Calculations on the (001) facet of tantalum niobium germanide (Ta2NbGe6) (#21) (13.6 Å thin film) with r2SCAN yield a density of states within about 0.2 eV of the Fermi level of 0.610 states/eV per atom.
With PBE, we obtain for quaternary Heusler CoFeMnSi a lattice constant a of 5.599 Å, a density of 7.484 g/cm³, a mean distance to the nearest neighbour of 2.425 Å and a mean distance from Mn to its 8 nearest neighbours of 2.425 Å. Experimentally, it has a = 5.654 Å (300 K, powder X-ray diffraction).
Calculations on neutral hydrogen at an interstitial site in Si2CO6 (#5) (36-atom supercell, referenced to the pure elements) with PBEsol yield a defect formation energy of 1.98 eV.
Calculations on RuIr6 (C2/m) with PBEsol yield a shortest distance between two atoms of 2.684 Å.
With PET-OMAD-S (machine-learned potential), we obtain for a neutral nitrogen vacancy in molybdenum nitride (MoN) (#194) (32-atom cell, Mo-rich growth conditions) a defect formation energy of 0.41 eV.
With PBEsol+D3(BJ), we obtain for BiBaO2Cl(100) (#63) (11.6 Å thin film) an electron affinity of 4.13 eV.
With PBEsol, we obtain for epsilon-FeSi a lattice constant a of 4.421 Å. Experiment gives it a = 4.484 Å (cubic B20, 300 K, powder x-ray diffraction).
With PBE, we obtain for iron incorporated on the molybdenum sublattice in molybdenite (MoS2) (#194) (sublattice concentration 1/8) a net spin moment of the cell of 2.001 μB and a largest spin moment on one atom of 1.769 μB.
With PBEsol, we obtain for wurtzite MgO(10-10) (#186) (8.6 Å thin film) an ionization potential of 5.50 eV. As measured, MgO (Fm-3m) has an ionisation energy of 9.1 eV (UPS).
Calculations on the (11-20) facet of NiFe intermetallic (#166) (8.7 Å thin film) with PBE yield a density of states within about 0.2 eV of the Fermi level of 0.992 states/eV per atom, a spin polarisation near the Fermi level of -64.75 % and a largest spin moment on one atom of 3.089 μB.
With HSE06, we obtain for the (010) facet of titanium vanadium oxide (TiV3O8) (#71) (9.7 Å thin film) a largest spin moment on one atom of 1.429 μB.
Calculations on mercury zinc oxide (HgZnO2) (#65) with r2SCAN (remark: doubtful: it includes the strain energy of another functional's geometry) yield an energy of formation of -0.90 eV per atom.
Calculations on a neutral Si vacancy (3-fold site) in Si2CGe (P63mc) (32-atom cell, from the pure elements) with PBEsol (remark: doubtful) yield a defect formation energy of -0.72 eV.
Calculations on a neutral Al vacancy (site 3 of 4) in KLaAl8 (C2/m) (30-atom cell) with PBE yield a density of states within about 0.4 eV of the Fermi level of 0.345 states/eV per atom.
Calculations on the (10-10) facet of tantalum niobium carbide (TaNb2C3) (#164) (5.4 Å thin film) with r²SCAN+rVV10 yield a work function of 4.08 eV.
Calculations on the (001) surface of NiH (Fm-3m) (11.2 Å film) with r2SCAN (remark: doubtful: it includes the strain energy of another functional's geometry) yield a surface energy of 1.46 J/m².
Calculations on a neutral sulfur vacancy in antifluorite Na2S (#225) (48-atom cell, Na-rich growth conditions) with LDA (remark: doubtful: it includes the strain energy of another functional's geometry) yield a defect formation energy of 0.74 eV.
With RPBE+D3, we obtain for GeSi2N4(100) (#11) (13.5 Å thin film) (remark: doubtful: it includes the strain energy of another functional's geometry) a surface energy of 2.25 J/m².
Calculations on N substituting for C (site 1 of 2) in PbC2O4 (P-1) (1 in 8) with rev-vdW-DF2 yield a lattice constant a of 5.553 Å, a lattice constant b of 5.683 Å, a lattice constant c of 6.840 Å, a mean distance from the doped site to its 2 nearest neighbours of 1.308 Å and a change in volume per atom of -0.037 %.
With HSE06@PBE, we obtain for yttrium lutetium oxide (Y3LuO6) (#146) a calculated band gap of 6.31 eV.
Calculations on the (010) facet of indium gallium aluminum arsenide (InGaAlAs3) (#44) (6.2 Å thin film) with PBE yield an ionization potential of 4.86 eV.
With PBE, we obtain for gold incorporated on the nickel sublattice in cubic perovskite NiKF3 (#221) (sublattice concentration 1/6) a calculated gap between filled and empty levels of 0.000 eV.
Calculations on the (001) surface of B20 PtAl (P213) (9.8 Å film) with PET-MAD-S 1.6 (machine-learned potential) yield a surface energy of 1.57 J/m².
Calculations on vacancy-ordered double perovskite ZrCs2I6(111) (6.7 Å thin film) with HSE06@PBE yield a calculated band gap of 3.27 eV.
Calculations on ZrTiS2 (P4mm) with PBEsol yield a lowest optical phonon at the zone centre (negative if imaginary) of 45.98 cm⁻¹.
Calculations on a sheet of niobium bismuth chloride (NbBiCl) (#156) (1L) with rev-vdW-DF2 yield an energy of formation of -0.46 eV per atom.
Calculations on silver thallium selenide (AgTlSe) (#62) with PBE0@PBE yield a calculated band gap of 1.76 eV.
Calculations on lead incorporated on the potassium sublattice in cubic TaKO3 (12.5% Pb doping) with PBE (remark: doubtful) yield a net spin moment of the cell of 0.000 μB and a largest spin moment on one atom of 0.000 μB.
With MACE-MPA-0 (machine-learned potential), we obtain for a neutral germanium-on-tin antisite in SnGeO4 (#30) (24-atom supercell, referenced to the pure elements) a defect formation energy of 0.35 eV.
Calculations on a sheet of ZrHf3S5Se3 (#6) (2 monolayers) with PBE+D3(BJ) yield an ionization potential of 5.83 eV.
Calculations on HfGeZrTiO8 (P2) with SevenNet-l3i5 (machine-learned potential) yield an energy of formation of -2.83 eV per atom.
Calculations on a neutral carbon vacancy (site 2 of 4) in GeSi4C4Sn (#8) (30-atom supercell, referenced to the pure elements) with PBE+D3(BJ) (remark: doubtful: it includes the strain energy of another functional's geometry) yield a defect formation energy of 3.13 eV.